Q: What does DFT-r2SCAN give for the (010) surface of Rh6AgGa5 in Cmmm?
A: The surface energy is 1.57 J/m².

Task: estimate the r²SCANh result for Cu₉Al₂₇As₁₈TeSe₁₇ in Pmm2, #25.
Answer: theoretical band gap 1.90 eV

Task: estimate the DFT-r2SCAN result for Ir2Al in Pnma.
Answer: energy of formation -0.57 eV per atom

Task: estimate the DFT-r2SCAN result for Pᵢ in Mg₂Cd₃In₆ in P1̄, #2 (remark: sensitive to the k-mesh).
Answer: binding energy of one added P atom 0.10 eV

Q: What does DFT-r2SCAN give for Ta₃Ge₂(111) surface in P4/mbm, #127?
A: The work function is 4.62 eV.

Q: What does DFT-HSE06 give for Sc₄InN₃ in P6₃/mmc, #194?
A: The density is 4.96 g/cm³ and the energy above competing phases is -4 meV/atom.

Task: estimate the RPBE result for the (001) surface of η-Mn3N2 in I4/mmm.
Answer: adsorption energy of H by RPBE 0.47 eV, adsorption energy of OH by RPBE 0.36 eV and adsorption energy of H less that of OH by RPBE 0.10 eV

Q: What does DFT-r2SCAN give for PdP in P6₃/mmc, #194?
A: The theoretical band gap is 0.00 eV.

Task: estimate the DFT-r2SCAN result for FeAg₂₄Sn₇ in Imm2, #44.
Answer: volume 18.5 Å³ per atom

Task: estimate the r²SCAN+rVV10 result for Rb₃Mg₂Cl₇ in I4/mmm, #139.
Answer: shear modulus 14 GPa and Young's modulus 36 GPa

Q: What does DFT (LDA) give for ordered W₀.₂₅Mo₀.₇₅(331) surface in Fm3̄m, #225?
A: The work function is 4.53 eV.

Q: What does r²SCAN+rVV10 give for WC-type ZrSe(101̄0) surface?
A: The surface energy is 1.71 J/m².

Task: estimate the DFT-r2SCAN result for CaAl₁₂ in I4/mmm, #139.
Answer: volume 17.6 Å³ per atom

Task: estimate the DFT-HSE06 result for BaO₃ in Aea2, #41.
Answer: theoretical least direct gap 4.29 eV, theoretical band gap with spin-orbit coupling 4.29 eV, density 4.53 g/cm³ and energy above competing phases 88 meV/atom

Task: estimate the DFT-r2SCAN result for MgIn2GeN4 in Pmn21.
Answer: bulk modulus 149 GPa

Task: estimate the DFT-r2SCAN result for the (001) surface of Fe2Pt3Al in P4/mmm.
Answer: surface energy 2.11 J/m²

Q: What does r²SCAN+rVV10 give for russellite Bi₂WO₆?
A: The theoretical band gap is 2.50 eV.

Task: estimate the DFT-r2SCAN result for the (01-12) surface of Sc5Ti3N8 in R-3m.
Answer: surface energy 1.42 J/m²

Q: What does DFT-r2SCAN give for Pb₈PdSn₇Te₁₆ in Cm, #8?
A: The net moment is 0.00 μB per atom.

Q: What does DFT-r2SCAN give for BaRu₂Ga₂B in P4/mmm, #123?
A: The density is 7.47 g/cm³, the energy above competing phases is -37 meV/atom, the cohesive energy is 4.89 eV/atom and the states at Fermi level is 0.46 per eV per atom.

Q: What does r²SCAN+U give for BiFe(BO₃)₂ in R3̄, #148?
A: The density is 5.85 g/cm³ and the energy above competing phases is 11 meV/atom.

Task: estimate the DFT-HSE06 result for Ag₂HgSnSeS₃ in Cm, #8.
Answer: theoretical least direct gap 0.80 eV and theoretical band gap with spin-orbit coupling 0.80 eV

Task: estimate the r²SCAN+D4 result for ScSbS3 in R-3m.
Answer: barrier to sliding 1.17 meV/Å² and barrier to sliding, at the harder gap if there are two 1.28 meV/Å²

Task: estimate the G0W0 from r²SCAN result for BeP2 in C2/c (start: r²SCAN).
Answer: least direct gap by G0W0 from r2SCAN 1.90 eV and excess of the least direct gap over the band gap by G0W0 from r2SCAN 0.11 eV

Task: estimate the the study of a defect (r²SCAN, against HSE06's band edges) result for interstitial S in BiNbO4 in Pnna.
Answer: defect's formation energy in mid-gap, under the growth that favours it 1.83 eV and interstitial's formation energy in mid-gap, from its element 1.67 eV

Q: What does DFT-r2SCAN give for CaGa₁₀O₁₆(0001) surface in R3m, #160?
A: The surface energy is 0.88 J/m².

Q: What does DFT-r2SCAN give for LuZr₂N₃ in Immm, #71?
A: The energy of formation is -1.99 eV per atom.

Q: What does DFT-r2SCAN give for TiSn2 in Fddd?
A: The density is 7.04 g/cm³, the energy above competing phases is 42 meV/atom, the cohesive energy is 3.95 eV/atom and the states at Fermi level is 0.67 per eV per atom.

Task: estimate the r²SCAN+rVV10 result for BaSrTa2O7 in Cmcm.
Answer: theoretical band gap 3.44 eV

Q: What does DFT-r2SCAN give for Cr2C in Pnnm?
A: The energy of formation is 0.01 eV per atom.

In experiments on Cu (Fm-3m), the shear modulus is 48.3 GPa (fcc) and the Young's modulus is 130 GPa (fcc, 298 K).
Q: What does DFT-r2SCAN give for Cu?
A: The shear modulus is 58 GPa and the Young's modulus is 154 GPa.

Experiment gives Na2CrF4 (P21/c) a volume of 12.92 Å³/atom (diffraction).
Q: What does r²SCAN+U give for Na₂CrF₄ in P2₁/c, #14?
A: The volume is 12.6 Å³ per atom.